First-principles data

According to r2SCAN meta-GGA, Sn2In2Ag5 (space group #2) has a volume of 20.8 Å3/atom.

At the r2SCAN meta-GGA level, Hg2Zn2STe3 (space group P1) shows a volume of 29.5 Å3/atom.

At the r2SCAN+D3(BJ) level, YHBrI (space group #164) shows a volume of 24.4 Å3/atom.

At the DFT (PBEsol) level, NbFr2Br6 (space group #225) shows a volume of 34.7 Å3/atom.

Experimentally, FeBaO3 (R3m) has a volume of 13.08 Å³/atom (293 K, diffraction). According to HSE06 hybrid DFT, cubic FeBaO3 has a volume of 12.2 Å3/atom.

At the PET-MAD-S 1.6 (machine-learned potential) level, Sr5N2S2 (space group #12) shows a volume of 25.3 Å3/atom.

At the HSE06 hybrid DFT level, ordered ZnSe0.5Te0.5 (space group #122) shows a volume of 25.9 Å3/atom.

According to DFT-LDA, NbTaSr2N2O4 (space group #79) has a volume of 12.7 Å3/atom.

According to r2SCAN+SOC, CaYPt2 (space group P4/mmm) has a volume of 21.1 Å3/atom.

According to DFT (PBEsol), PtSrO3 (space group #148) has a volume of 13.9 Å3/atom.

At the r2SCAN meta-GGA level, TlO4Br (space group #62) shows a volume of 17.7 Å3/atom.

At the SevenNet-l3i5 (machine-learned potential) level, AlCu5Ni2Pt2 (space group #5) shows a volume of 12.6 Å3/atom.

Experiment gives Nb (Im-3m) a volume of 18.07 Å³/atom (diffraction). According to DFT-LDA, Nb (space group #227) has a volume of 18.2 Å3/atom.

At the SevenNet-0 (machine-learned potential) level, GaAl3Se2S2Te2 (space group #1) shows a volume of 28.5 Å3/atom.

At the optB88-vdW level, Ca2HFCl2 (space group #115) shows a volume of 16.8 Å3/atom.

At the PET-OMAD-S (machine-learned potential) level, AlZn2Cu (space group #139) shows a volume of 13.5 Å3/atom.